* alpha-cristobalite SiO2 in P41212, (001) surface, 5.3 Å film: DFT-PBEsol ionization potential 7.80 eV [observed: SiO2 (amorphous): ionisation energy = 9.4 eV]
* Cd2MgS3 in P3m1, (11-20) surface, 4.1 Å film: DFT-PBEsol ionization potential 6.22 eV
* rhombohedral bismuth telluride in R-3m, 2D sheet, 3-layer: PBEsol+D3(BJ) ionization potential 4.88 eV [observed: Bi2Te3 (R-3m): ionisation energy = 5.3 eV (photoemission threshold)]
* (10-10)-oriented wurtzite zinc sulfide surface in P6_3mc, 13.3-Å-thick slab: DFT-PBE ionization potential 6.01 eV [observed: ZnS (phase not stated): ionisation energy = 7.5 eV]
* BiSbSe3 in Cm, sheet, 1 layer: PBE+D3(BJ) (remark: doubtful) ionization potential 5.80 eV
* BiSbSTe2, sheet: DFT-PBE (remark: doubtful) ionization potential 4.87 eV
* (1 0 0)-oriented tetragonal lithium thiophosphate surface in I-42m, 8.3-Å-thick slab: r2SCAN+rVV10 ionization potential 5.97 eV
* (1 1 0)-oriented tetragonal CaSrSbI surface in P4/mmm, 6.6-Å-thick slab: HSE06+D4 ionization potential 4.23 eV
* Tl3As5O9 in P31m, sheet, 1 layer: PBE0@PBE (remark: doubtful) ionization potential 8.55 eV
* Cs2AgCuO2 in C2/m, (010) surface, 5.9 Å film: revPBE ionization potential 1.73 eV
* (11-20)-oriented trigonal Zn2SrN2 surface in P-3m1, 3.6-Å-thick slab: HSE06@PBE ionization potential 3.89 eV
* (0 0 1)-oriented scheelite-type lead tungstate surface, 11.6-Å-thick slab: HSE06@PBE (remark: doubtful: the step to a band edge, which was taken from another method's bands, may not hold here) ionization potential 7.58 eV
* (11-20)-oriented rhombohedral ordered Ga0.5Al0.5Sb surface in R3m, 11.0-Å-thick slab: DFT (r2SCAN) ionization potential 4.90 eV
* (11-20)-oriented trigonal magnesium silicon nitride surface in P3m1, 6.2-Å-thick slab: DFT-PBEsol ionization potential 4.98 eV
* zinc-blende ZnSe in F-43m, (110) surface, 8.0 Å film: DFT-PBEsol ionization potential 5.69 eV [observed: ionisation energy = 6.82 eV ((110) face)]
* wurtzite CdSe in P63mc, (10-10) surface, 18.6 Å film: PBEsol+D3(BJ) ionization potential 5.68 eV [observed: CdSe (P63mc): ionisation energy = 6.62 eV (photoemission)]